Computed values

Crystal  Space group  Case  measured  Functional  Remark  Result
LiGaSe2 (LGSe)  Cm  -  LiGaSe2 (Pna21): volume = 22.98 Å³/atom (diffraction)  DFT (PBE)  -  volume 24.2 Å³/atom
PtPdSi  F-43m  +1.5% uniaxial strain along [001]  -  DFT (LDA)  -  volume 14.8 Å³/atom
GeTiCSn  P3m1  -  -  DFT (r2SCAN)  -  theoretical band gap 0.00 eV
AlIn3PAs3  R3m  -0.75% biaxial strain in the (0001) plane  -  DFT (LDA)  -  lattice constant a 4.131 Å; lattice constant c 40.97 Å; density 5.159 g/cm³; mean distance to the nearest neighbour 2.509 Å; shortest distance from P to its first shell of neighbours 2.519 Å; longest distance from P to its first shell of neighbours 2.528 Å
GeSi3  P2/m  -  -  DFT (PBEsol)  -  lattice constant a 6.393 Å; lattice constant b 3.878 Å; lattice constant c 6.693 Å; density 3.140 g/cm³; mean distance to the nearest neighbour 2.361 Å; β of the conventional cell 90.01 °
Al3InPd2  Fmm2  -  -  optB88-vdW  doubtful: it includes the strain energy of another functional's geometry  energy of formation -0.46 eV/atom
Mo2NbHfC2  P3m1  -  -  DFT (PBEsol)  -  energy of formation -0.44 eV/atom
WNb  Cmmm  on the lattice of WMo  -  DFT (PBEsol)  -  density of states within about 0.2 eV of the Fermi level 0.562 states/eV per atom; mean Fermi velocity 8.227 10⁵ m/s
α-cadmium sulphate  Pmn21  -  -  PBE0@PBE  -  theoretical band gap 6.00 eV
CuPt-ordered InGaAs2  R3m  -  -  DFT (PBE)  -  volume 26.9 Å³/atom
Tl2ClI  Amm2  -0.8% biaxial strain in the (001) plane  -  HSE06@PBE  -  theoretical smallest direct gap 2.085 eV
Al (aluminum)  -  -  -  RPBE  -  density of states at the Fermi level 0.407 states/eV per atom; mean Fermi velocity 14.41 10⁵ m/s
WMo2S6  Cm  -  -  HSE06@PBE  -  theoretical band gap 1.30 eV
Bi3AsS3  R3m  -  -  DFT (PBEsol)  -  theoretical band gap 1.01 eV
PbSi2Ge3  I-4m2  -  -  DFT (PBE)  -  density 5.279 g/cm³; mean distance to the nearest neighbour 2.501 Å; lattice constant a 4.117 Å; lattice constant c 17.86 Å; mean distance from the Pb site to its 4 nearest neighbours 2.705 Å
Al3P2As  P3m1  -3.6% biaxial strain in the (0001) plane, other dimensions held  -  PW91  -  theoretical smallest direct gap 2.341 eV
SnAlLa6  P4/mmm  -  -  PET-OMat-S (machine-learned potential)  -  elastic constant C44 26.82 GPa
eta carbide (Fe2C)  -  +1.5% biaxial strain in the (100) plane  -  DFT (PBEsol)  doubtful  energy relative to the unstrained cell 3.887 meV/atom
PtCrO2  C2/m  -  -  DFT (PBEsol)  -  shortest distance from Pt to its first shell of neighbours 2.004 Å; longest distance from Pt to its first shell of neighbours 2.004 Å
VBi2SbO8  I-4  -  -  DFT (PBEsol)  doubtful  mean electron mass 2.74 m_e
Cd2SSe  R3m  +1.5% biaxial strain in the (0001) plane  -  DFT (r2SCAN)  -  lowest optical phonon at the zone centre (negative if imaginary) 38.29 cm⁻¹
A15 V3Ga  Pm-3n  -  band gap = 0 eV (β, Cr3Si type, a metal, no gap)  DFT (PBEsol)  -  theoretical band gap 0.00 eV
Ga3Al2As2Sb3  Imm2  -  -  PBE+D3  -  theoretical smallest direct gap 0.195 eV
Sn2AuRh  P-3m1  -  -  BLYP  -  energy of formation -0.26 eV/atom
HfTiO4  R-3m  -  -  LAK  -  hole mass (harmonic mean over directions) 0.663 m_e
CdNa6Br8  Fm-3m  -  -  r2SCAN+D3(BJ)  -  mean electron mass 0.43 m_e
Ni3PdGeSi3  Pm  -1% uniaxial strain along [010]  -  PET-OMat-S (machine-learned potential)  -  volume 13.2 Å³/atom
Nb5TaC5  Cm  -  -  AM05  doubtful: it includes the strain energy of another functional's geometry  energy of formation -0.69 eV/atom
Sb2SeTe2  -  sheet, +1.5% uniaxial strain along a shortest lattice vector  -  DFT (r2SCAN)  doubtful  ionization energy 5.12 eV
hexagonal beta-CuCNS  -  -  -  DFT (PBE)  -  lowest optical phonon at the zone centre (negative if imaginary) 41.46 cm⁻¹
Cu2SnS3 (dicopper tin trisulfide)  Cc  +1.6% biaxial strain in the (100) plane, other dimensions held  -  DFT (PBEsol)  -  mean distance to the nearest neighbour 2.320 Å; shortest distance from Sn to its first shell of neighbours 2.432 Å; longest distance from Sn to its first shell of neighbours 2.543 Å
delafossite silver aluminate  R-3m  -  band gap = 3.2 eV (3-layer polytype, powder, diffuse reflectance)  DFT (LDA)  -  theoretical band gap 1.38 eV